DFT results

Mg2SrWO6 [C2/m] was studied in r2SCAN (remark: without LO-TO splitting), where its ω_max(Γ) equals 861 cm^-1.
When GaP0.5As0.5 (alloy, F-43m) is measured, the smallest direct gap is 2.04 eV (polycrystal, 1e+17 carriers per cm³, 300 K, electroreflectance). Within HSE06, ordered GaP0.5As0.5 [P3m1] (ε_biax = +0.5% in the (0001) plane) is found to have a calculated smallest direct gap of 1.616 eV.
ScZr3Ga2 [P-4m2] was studied in MACE-MPA-0 (machine-learned potential), where its single-crystal elastic constant C44 equals 27.76 GPa and its Poisson's ratio ν_H in the Hill approximation equals 0.343.
barium aluminum tantalate [Fm-3m] was studied in LDA, where its volume per atom equals 12.3 Å^3/atom.
Within MACE-MPA-0 (machine-learned potential), spinel cadmium indium oxide [Fd-3m] (ε_biax = -1.2% in the (111) plane) is found to have an E_strain of 2.889 meV atom⁻¹ and an average in-plane stress (tensile positive) of -2.714 GPa.
Measurements on BiSbSe2Te (tetradymite solid solution, R-3m) find a band gap of 0.3 eV (77 K, scanning tunneling spectroscopy). Within HSE06+D3(BJ), BiSbSe2Te [Cm] is found to have a calculated energy gap of 0.39 eV.
Experimentally, CuAlCl4 (Pna21) has a volume of 25.06 Å³/atom (293 K, diffraction). cuprous aluminum chloride [I-4] was studied in LDA+U, where its volume per atom equals 21.8 Å^3/atom.
Within PBEsol+DMFT, Sc3Pd2Al3Si [P-62m] is found to have a maximum PM-phase persistent d-shell moment of 0.000 Bohr magnetons, a maximum instantaneous local moment of a d shell of 0.748 Bohr magnetons and a mass enhancement m*/m of 1.003.